First-principles data

Compound & Symmetry & System & Functional & Mean atomic volume [Å³ per atom] & expt. \\
\hline
AgInSe2O8 & C2/m & - & mBEEF & 15.6 & - \\
Co2PdSn4 & R-3m & +2.25% biaxial strain in the (0001) plane & HSE06 & 19.0 & - \\
Ca2LaNbO6 & R3 & at 4 GPa & r²SCAN & 13.9 & - \\
orthorhombic TaNbZr$_{2}$N$_{4}$ & Pmm2 & - & PBEsol & 11.1 & - \\
hexagonal Ni$_{2}$Te & P6$_{3}$/mmc & - & SOGGA & 14.9 & - \\
tetragonal VZrGe & P4/nmm & - & PBEsol & 16.4 & - \\
WSCl4 & P-1 & at 2 GPa & HSE06+D3(BJ) & 22.5 & WSCl4 (P-1) at ambient pressure: volume 26.27 Å³/atom (diffraction) \\
monoclinic InSb$_{3}$STe$_{2}$Se$_{3}$ & Cm & - & r2SCAN+D3(BJ) & 28.3 & - \\
tetragonal Ga$_{2}$SiSe & I$\bar{4}$2d & (100) biaxial strain, ε = +1% & PBEsol+D3 & 23.3 & - \\
Rb2CuBi & Cmcm & - & HSE06 & 38.8 & - \\
wurtzite InSb & P63mc & - & SevenNet-0 (machine-learned potential) & 36.6 & InSb (F-43m): volume 34.12 Å³/atom (diffraction) \\
wurtzite AlP & P63mc & at 6 GPa & PET-MAD-S 1.6 (machine-learned potential) & 19.3 & - \\